LiYSe2 (space group P3m1, no. 156) by MS2 => calculated min. direct gap 3.118 eV
AuGaTe2 (space group I-42d, no. 122), lattice parameters set to AuAlTe2 values by hybrid DFT (HSE06) => calculated min. direct gap 0.261 eV
Al2SeSI2 (space group P-1) by HSE12+SOC => calculated min. direct gap 3.033 eV
WMo2S5Te (space group P3m1, no. 156) by HSE06+D3(BJ) => calculated min. direct gap 1.370 eV, direction-averaged hole mass mh (harmonic mean) 0.790 mₑ
Li4OI2 (space group I4/mmm) by DD-r2SCANH => calculated min. direct gap 6.869 eV
Mg2C3 (space group Pnnm), +4.5% shear strain between [001] and [010] by hybrid DFT (HSE06) => calculated min. direct gap 3.525 eV
Ca4LaB3O10 (space group Cm, no. 8), at p = 2.5 GPa by RS-DDH => calculated min. direct gap 7.610 eV
CaPdF6 (space group Fm-3m), on the lattice of SrPdF6 by hybrid DFT (HSE06) => calculated min. direct gap 4.284 eV
Cs2PbCl6 (space group P-3m1, no. 164) by hybrid DFT (HSE06) => calculated min. direct gap 2.764 eV
glaserite-type K3YV2O8, lattice parameters set to K3ScV2O8 values by BEEF-vdW => calculated min. direct gap 3.402 eV
wurtzite CdSe (space group P63mc), -0.75% uniaxial strain along [11-20] by DD-r2SCANH => calculated min. direct gap 1.651 eV; vs measured: unstrained CdSe (hexagonal, P63mc): band gap 1.7 eV
In4Se5S (space group Cm, no. 8), -2.4% [010] uniaxial strain by SOGGA11 => calculated min. direct gap 1.135 eV
ScInN2 (space group R-3m), at 2 GPa by hybrid DFT (HSE06) => calculated min. direct gap 3.917 eV
Ca2Ge (space group Fm-3m, no. 225) by hybrid DFT (HSE06) => calculated min. direct gap 1.085 eV
Li2PtO3 (space group C2/m, no. 12), +0.75% [100] uniaxial strain by hybrid DFT (HSE06) => calculated min. direct gap 3.810 eV; vs measured: unstrained Li2PtO3 (C2/m): band gap 2.3 eV (UV-visible reflectance)
Bi2O2Se (space group I4/mmm, no. 139), at p = 10 GPa by mBEEF => calculated min. direct gap 1.757 eV